First-principles data

Compound  Symmetry  System  experimental value  Theory  Remark  Result
rhombohedral ordered InSe0.5S0.5  R3m  -  -  PBEsol+D3(BJ)  -  m_h* (harmonic average over directions) 0.146 m_0; arithmetic mean of the Voigt and Reuss shear moduli 18.19 GPa; Young's modulus E in the Hill approximation 46.66 GPa; c11 73.16 GPa; c12 26.21 GPa
tetragonal ordered PbZr0.5Ti0.5O3  P4/mmm  at 9 gigapascals  -  PBE  -  m_h* (harmonic average over directions) 0.433 m_0
rhombohedral ordered LiTa0.5Nb0.5O3  R3  +3% [1-100]/[11-20] shear strain  -  PBEsol  -  m_h* (harmonic average over directions) 1.950 m_0; strain energy 2.357 meV/atom; tangential stress 2.423 GPa
monoclinic ZrPtS4  P2/m  -1.5% biaxial strain parallel to (100)  -  LDA  -  m_h* (harmonic average over directions) 0.467 m_0; strain energy 4.170 meV/atom; average in-plane stress (tensile positive) -2.429 GPa
α-Al2O3  R-3c  -3.6% biaxial strain in the (0001) plane, other dimensions held  -  GLLB-SC  -  m_h* (harmonic average over directions) 1.272 m_0
Sn3Se5S  -  two-dimensional (2D) nanosheet, +2% equibiaxial in-plane strain  -  LDA  -  m_h* (harmonic average over directions) 0.429 m_0
monoclinic PbSO3  P21/m  +2.25% biaxial strain parallel to (010)  -  LAK  -  m_h* (harmonic average over directions) 2.873 m_0
monoclinic GeSi2N4  Pm  at 10 gigapascals  -  revPBE+D3  -  m_h* (harmonic average over directions) 1.111 m_0
rhombohedral TiSn3S8  R-3m  -  -  r2SCAN  -  m_h* (harmonic average over directions) 0.973 m_0
2H-WSe2  -  +1.5% [1-100]/[0001] shear strain  WSe2 (1H monolayer, P63/mmc): hole mass 0.42 m_e (monolayer, doped, scanning SET compressibility)  PBE  -  m_h* (harmonic average over directions) 0.828 m_0
Ba2ZnO3  C2/c  -  -  PBE  doubtful  m_h* (harmonic average over directions) 1.489 m_0
monoclinic Al2TaVO8  P2  -  -  PBEsol  doubtful  m_h* (harmonic average over directions) 1.235 m_0
K2HfF6  C2/c  +1% biaxial strain in the (001) plane  -  PBEsol  doubtful  m_h* (harmonic average over directions) 8.180 m_0
tetragonal CaNb2O6  P42/mnm  -3.6% biaxial strain parallel to (001)  -  rSCAN  -  m_h* (harmonic average over directions) 2.216 m_0
rhombohedral ZnSnO3  R32  at 5 gigapascals  -  LDA+U  -  m_h* (harmonic average over directions) 1.719 m_0
ordered Ge0.5Sn0.5SSe  -  two-dimensional (2D) nanosheet, +2.4% equibiaxial in-plane strain  -  PBE+D3(BJ)  -  m_h* (harmonic average over directions) 0.394 m_0; strain energy 11.98 meV/atom; average in-plane stress (tensile positive) 2.006 N/m